Computed values

r²SCAN+rVV10 predicts that scheelite lithium yttrium tetrafluoride has a volume of 11.8 Å3/atom. In the lab, it shows a volume of 11.93 Å³/atom (diffraction).
r²SCAN+rVV10 predicts that trigonal Sc$_4$Li$_3$Po$_8$ (space group No. 164) has a volume of 28.7 Å3/atom.
r²SCAN+rVV10 predicts that CsSb4O6I (space group P6/mmm) has a volume of 23.1 Å3/atom.
r²SCAN+rVV10 gives orthorhombic ScLaS$_3$ (space group No. 62) a volume of 22.6 Å3/atom.
r²SCAN gives hexagonal Al$_{10}$Ho$_3$RbC$_{10}$ (space group No. 194) a volume of 13.1 Å3/atom.
r²SCAN gives tetragonal Ni$_5$Mn$_4$Sb$_4$ (space group No. 115) a volume of 16.1 Å3/atom.
r²SCAN+rVV10 gives orthorhombic Hf$_2$N$_2$Te (space group No. 71) a volume of 18.9 Å3/atom.
r²SCAN gives Rh4Ge2SbP (space group Pm) a volume of 15.7 Å3/atom.
r²SCAN+rVV10 gives K3LuI6 (space group C2) a volume of 45.5 Å3/atom.
r²SCAN+rVV10 gives cubic PtLi (space group No. 221) a volume of 12.3 Å3/atom. In experiments on PtLi (P-6m2), the volume is 13.62 Å³/atom (diffraction).
r²SCAN+rVV10 gives NiSe2 (space group Fd-3m) a volume of 19.5 Å3/atom. In the lab, NiSe2 (Pa-3) shows a volume of 17.67 Å³/atom (diffraction).
r²SCAN+rVV10 gives SrCu2Si (space group P63/mmc) a volume of 19.3 Å3/atom.
r²SCAN gives triclinic Sb$_2$O$_4$H (space group No. 1) a volume of 13.8 Å3/atom.
r²SCAN+rVV10 gives hexagonal TiHf (space group No. 187) a volume of 19.8 Å3/atom.
r²SCAN+rVV10 gives MgI2 (space group P42/nmc) a volume of 40.0 Å3/atom. Measurements on MgI2 (P-3m1) find a volume of 34.18 Å³/atom (150 K, diffraction).
r²SCAN gives cubic PtRb$_2$H$_6$ (space group No. 225) a volume of 17.1 Å3/atom.
r²SCAN+rVV10 gives Sr2CuO2Br (space group R-3m) a volume of 21.9 Å3/atom. Measurements on it find a volume of 22.21 Å³/atom (diffraction).
r²SCAN+rVV10 predicts that monoclinic CuLiO$_2$ (space group No. 12) has a volume of 9.1 Å3/atom.
r²SCAN predicts that rhombohedral Ca$_2$PBr (space group No. 166) has a volume of 27.1 Å3/atom.
r²SCAN+U gives 2H-strontium cobaltate a volume of 11.9 Å3/atom. Experiment gives SrCoO3 (Pm-3m) a volume of 11.23 Å³/atom (diffraction).
r²SCAN predicts that rhombohedral Ti$_4$Hf$_7$N$_{12}$ (space group No. 166) has a volume of 11.5 Å3/atom.
r²SCAN predicts that cubic Zn$_3$CdSe$_4$ (space group No. 215) has a volume of 24.2 Å3/atom.
r²SCAN+rVV10 gives tetragonal ZnCdSe$_2$ (space group No. 115) a volume of 23.7 Å3/atom.
r²SCAN+rVV10 predicts that defect chalcopyrite cadmium aluminum selenide (space group No. 82) has a volume of 25.5 Å3/atom. Experimentally, it has a volume of 25.20 Å³/atom (diffraction).
r²SCAN predicts that rhombohedral PdBa$_4$Li$_3$P$_2$ (space group No. 160) has a volume of 30.8 Å3/atom.
GGA-PBE gives orthorhombic InPt$_2$Sr$_2$ (space group No. 71) a volume of 25.8 Å3/atom. In the lab, InPt2Sr2 (C2/c) shows a volume of 24.86 Å³/atom (diffraction).
r²SCAN+rVV10 predicts that olivine-type Mg$_2$GeSe$_4$ has a volume of 23.7 Å3/atom.
r²SCAN predicts that rhombohedral YAcAl$_2$O$_6$ (space group R32) has a volume of 10.9 Å3/atom.
r²SCAN predicts that ThScGe4 (space group Amm2) has a volume of 21.0 Å3/atom.
r²SCAN+rVV10 predicts that orthorhombic Rh$_3$La$_3$Ge$_2$Si (space group No. 59) (no spin) has a volume of 21.2 Å3/atom.
optB86b-vdW gives Cs2GeI4 (space group I4/mmm) a volume of 46.0 Å3/atom.
r²SCAN+rVV10 gives ThP (space group Fm-3m) a volume of 25.1 Å3/atom. In experiments on it, the volume is 24.80 Å³/atom (diffraction).